[LDA] Pb3In2O5Se [P4/mmm], on the lattice of Ba3In2O5Se (remark: doubtful: the gap is so narrow that the bands may be crossed or inverted): calculated bandgap = 0.05 eV
[LDA] C40H60N2O6 [P-1], at 4 GPa: calculated bandgap = 1.11 eV; vs experimental value: C40H60N2O6 (P-1): optical gap 1.91 eV (film, optical absorption)